Computed values

Formula  Space group  Case  observed  Functional  Remark  Theoretical lowest direct band-gap energy E_dir [eV]
SnHfTe₄  I4̄  biaxially strained by -1.2% in the (001) plane  -  PBE0@PBE  -  1.849
ZnMg₅O₆  P31m  +1.5% shear, axes [112̄0] and [0001]  -  GGA-PBEsol  -  2.788
Al₂O₃  R3m  ε_[112̄0] = -1.5%, uniaxial  unstrained Al2O3 (α, R-3c): band gap = 8.7 eV (single crystal)  HSE06@PBE  -  5.825
Al3GaAs4  P-43m  -  Ga0.25Al0.75As (alloy, F-43m): smallest direct gap = 2.42 eV (300 K, Schottky barrier photoresponse)  HSE  -  1.980
In2Te5  I4/m  -  -  HSE06@PBE  -  1.652
Sn₂Hf₂S₅Se₃  Pm  -  -  r²SCAN+D3(BJ)  doubtful: the gap is so narrow that the bands may be crossed or inverted  0.964
Ga₃PAs₂  P3m1  -  -  HSE  -  1.378
Nb₂O₅  Pmmn  biaxially strained by +1.5% in the (010) plane  unstrained Nb2O5 (orthorhombic T-phase, Pbam): band gap = 3.42 eV (powder, UV-vis spectroscopy)  HSE06@PBE  -  5.033